DFT results

HSE06 gives Sn2CaSb (P4/mmm) ((001) in-plane biaxial strain of -4.5%, no out-of-plane cell relaxation) a softest optical mode frequency at q = 0 (negative if unstable) of 64.26 cm-1. vdW-DF2 gives Cs3SO4Cl (P-43m) (remark: doubtful) a hole effective mass (harmonic mean over directions) of 4.088 m0. LDA predicts that Ba2H3Br (P-3m1) has an average volume per atom of 20.1 Å^3/atom. When Ba2H3Br (P-3m1) is measured, the volume is 21.56 Å³/atom (diffraction). HSE06 gives GdPd2In (Fm-3m) (+1% biaxial strain in the (001) plane) a calculated electronic band gap of 0.00 eV. PBEsol predicts that ZnCa4Se5 (I-4m2) has a Debye temperature from elastic constants of 130.5 K. HSE06 gives Mn2SrBa2O8 (R-3m) an average volume per atom of 15.1 Å^3/atom. r2SCAN predicts that CsPbBr3 (caesium lead bromide) (I4/mcm) ((110) in-plane biaxial strain of +1.6%, no out-of-plane cell relaxation) has an E_strained − E_unstrained of 3.410 meV atom⁻¹ and a mean in-plane normal stress in the tension-positive convention of 0.803 GPa. WC predicts that TaC (tantalum(IV) carbide) (Cmcm) has an average DOS within approximately ±0.2 eV of the Fermi level of 0.270 states/eV per atom and an average electron speed at the Fermi level of 7.140 10⁵ m/s. LDA predicts that stannite-type copper zinc tin sulphide (under uniaxial strain of -1.5% in the [100] direction) has an average volume per atom of 18.8 Å^3/atom. Experiment gives unstrained Cu2ZnSnS4 (I-4) a volume of 20.02 Å³/atom (293 K, diffraction). PET-OMat-S (machine-learned potential) gives GaRu3NbTi (Amm2) (under uniaxial strain of +1.5% in the [001] direction) an E_strained − E_unstrained of 2.199 meV atom⁻¹ and a tension-positive uniaxial stress of 3.211 GPa. HSE06 gives SnGaAl3Sb2Te (Cm) an average volume per atom of 29.8 Å^3/atom. TM gives NiAuIn (F-43m) an average DOS within approximately ±0.2 eV of the Fermi level of 0.542 states/eV per atom and an average electron speed at the Fermi level of 7.535 10⁵ m/s. HSE06 predicts that Sn2NiCu5 (I4/mmm) has a calculated electronic band gap of 0.00 eV. PBEsol gives MgCd2ZnTe4 (R3m) an average volume per atom of 32.4 Å^3/atom. PET-MAD-S 1.6 (machine-learned potential) gives Mg4SiGe3N8 (P1) a v_t (polycrystal) of 4.862 km s⁻¹ and a Debye temperature from elastic constants of 712.6 K. PBEsol predicts that NiAuCu2 (R3m) has a B_0 of 179 GPa. PBEsol gives SnSi3 (P-3m1) (at 3 GPa) an average volume per atom of 22.4 Å^3/atom. N12-SX predicts that InTlSeBr6 (I-4) has a calculated smallest valence-to-conduction band gap at the same k-point of 2.482 eV. r2SCAN gives Ni2TaTi3 (Fmm2) a ρ(300 K) of 100.3 uOhm cm. HSE06+BSE predicts that CdCaSrI6 (P312) has a ground-state direct-exciton binding energy of 0.597 eV, a lowest optically allowed excitonic transition energy of 2.954 eV and a n_BSE(589 nm) of 2.198. r2SCAN gives GaInZnS4 (I-4) an enthalpy of formation of -0.87 eV/atom. HSE06 predicts that Sc4Sb3S (Cmmm) has a B_0 of 77 GPa. WC gives Zn4Mg2Se4TeS (Cm) a calculated smallest valence-to-conduction band gap at the same k-point of 0.727 eV. PBEsol+D3(BJ) gives IO2F (Cc) (+2% biaxial strain in the (010) plane) (remark: doubtful: this method may have relaxed the cell to another structure than the given one) an average volume per atom of 14.4 Å^3/atom. PBEsol predicts that ScLaO2S (P4mm) has a CBM effective mass of 0.88 m0. PET-MAD-S 1.6 (machine-learned potential) predicts that Ba2KO6At (R-3) has an average volume per atom of 17.3 Å^3/atom. PET-OMAD-S (machine-learned potential) gives Y3GaO6 (R3) an average volume per atom of 12.9 Å^3/atom. HSE06 predicts that Pb3Ca2O8 (C2/m) (at p = 15 GPa) has a calculated electronic band gap of 2.86 eV. r2SCAN+D3(BJ) gives 1T-titanium(IV) selenide (+1.5% shear, axes [1-100] and [0001]) a calculated electronic band gap of 0.00 eV. When unstrained TiSe2 (1T, normal state (1x1x1), P-3m1) is measured, the band gap is 0.08 eV (300 K, ARPES). PBEsol gives ScSeF (P4/nmm) (remark: without LO-TO splitting) a highest optical phonon frequency at Γ of 347 cm-1. PET-OMat-S (machine-learned potential) predicts that GeS2 (germanium disulphide) (I-42d) has an average volume per atom of 25.6 Å^3/atom. In experiments on it, the volume is 22.88 Å³/atom (diffraction). PBEsol predicts that SnLi2GeS4 (I-42m) has a softest optical mode frequency at q = 0 (negative if unstable) of -66.08 cm-1, an average high-frequency dielectric constant of 9.239 and a long-wavelength index of refraction (isotropic average) of 3.039.